Calculated properties

γ′-TiCo3 | PBEsol | volume 11.2 Å³/atom [experimental value: volume = 11.80 Å³/atom (diffraction)]
Y4SnSbSe2 (P2/m) | r2SCAN+SOC | density of states within about 0.4 eV of the Fermi level 0.269 states/eV per atom